Calculated properties

Crystal; Symmetry; System; Theory; Remark; Result; measured
Cu7GaAl4; P-1; -; a learned potential, on slabs that it relaxed and DFT didn't; -; "weighted surface energy ⟨γ⟩ from the Wulff construction (slabs optimised with an ML potential, not with DFT) 1.432 J/m^2; relative area of the predominant {hkl} family on the equilibrium crystal shape (ECS), from MLIP-optimized slabs without DFT reoptimization 22 %; equilibrium crystal shape (ECS) flatness (slabs relaxed by ML potential, not DFT) 1.04; equilibrium morphology elongation (slabs optimised with an ML potential, not with DFT) 1.02; sphericity of the equilibrium crystal shape from slabs relaxed with a machine-learning potential rather than DFT 0.92"; -
NdNiAl₄; Cmcm; -; r2SCAN, from the Fermi surface; -; mean plasma energy ħω_p 4.18 eV; -
MnCo₅Ge₂; I4/mmm; -; r2SCAN; -; "maximum magnetic moment on an individual atom 3.45 μ_B; saturation magnetization 1.31 T; absolute value of the spin polarization at EF 6 %; energetic preference for ferromagnetism over the lowest-lying alternative ordering 33 meV per magnetic atom"; -
Cu3In; Pmmn; (100) surface; r2SCAN; -; specific surface energy 1.17 J/m^2; -
Ni₇PtSi₈; P-1; dilute Ir impurity; PBEsol; -; "enthalpy of dissolution per Ir atom -1.46 eV; Ir dissolution enthalpy under solute-saturated conditions 0.05 eV; relaxation volume of the Ir solute -1.3 Å3"; -
Ag2GeS3; Cc; -; r2SCAN+rVV10; -; V/N 21.0 Å^3/atom; Ag2GeS3 (Cmc21): volume = 22.06 Å³/atom (diffraction)
Zr₂TiSnO₈; P2; (021) surface plane; r2SCAN; -; specific surface energy 1.42 J/m^2; -
Li₂AgSn; F-43m; (110) surface plane; r2SCAN; on (110), nearest to Li; "r2SCAN CO₂(g) dissociative chemisorption barrier 0.18 eV; r2SCAN CO₂* dissociation barrier 1.76 eV; r2SCAN transition-state energy for CO₂ dissociation 0.18 eV"; -
HoAgTeS; P3m1; -; HSE06; 4f levels left out; theoretical energy band gap 2.07 eV; -
beta-TaON; -; Mn interstitial (Mnᵢ); r2SCAN, against HSE06's band edges; -; trap depth of the deepest defect level, relative to the nearest band edge 1.14 eV; -
LuNiGa; Pnma; (201) surface, no spin; r2SCAN; -; work function Φ 3.73 eV; -
wolframite-type ScNbO4; P2/c; interstitial Si; r2SCAN; -; "binding energy Eb of one inserted Si atom -2.69 eV; volume change on inserting one Si atom 14.0 Å3; ΔM_tot of the cell on adding one Si atom 2 μ_B"; -
BaAuAl2Ge; I4mm; -; r2SCAN; -; "modulus of elasticity in shear 40 GPa; elastic modulus 99 GPa"; -
In₃Te₂Se₂; R-3m; -; r2SCAN+rVV10, for its lowest face; -; "γs 0.15 J/m^2; WF 5.00 eV"; -
WB; I41/amd; -; r2SCAN; -; V/N 14.6 Å^3/atom; -
LaPd₆Si₄; P-6m2; -; r2SCAN; -; "density ρ 8.52 g/cm^3; ΔE vs. competing phases 19 meV per atom; cohesion energy 5.08 eV/atom; DOS at the Fermi level 0.40 per eV per atom"; -